Simulation summary

PtS2 (platinum(IV) sulfide) (space group #227) by r²SCAN+rVV10 → magnetic moment 0.00 μB per atom
α-silver gallium oxide (space group #166) by r²SCAN+rVV10 → density 7.35 g/cm³, energy above competing phases -67 meV/atom, cohesive energy 4.44 eV/atom
ThAl3 (space group #194) by r²SCAN → shear modulus 46 GPa, Young's modulus 118 GPa
Co9H (space group P-3m1) by r²SCAN → largest atomic moment 1.94 μB, magnetisation 1.88 T, size of the spin polarisation at Fermi level 64 %, lead of parallel spins over the best other order 125 meV per magnetic atom
HfZr2O2 (space group #38) by r²SCAN → bulk modulus 162 GPa
LiVO3 (space group C2) by r²SCAN+U → theoretical band gap 3.27 eV; vs experiment: LiVO3 (C2/c): band gap 3.1 eV (powder, 295 K, diffuse reflectance)
CsKPtP2 (space group Cmcm) by HSE06 with spin-orbit coupling → excess of the least direct gap over the band gap by HSE06 with spin-orbit coupling 0.09 eV, narrowing of HSE06's band gap by spin-orbit coupling 0.03 eV
CsSnI3 (space group Cmcm) by HSE → theoretical band gap 2.11 eV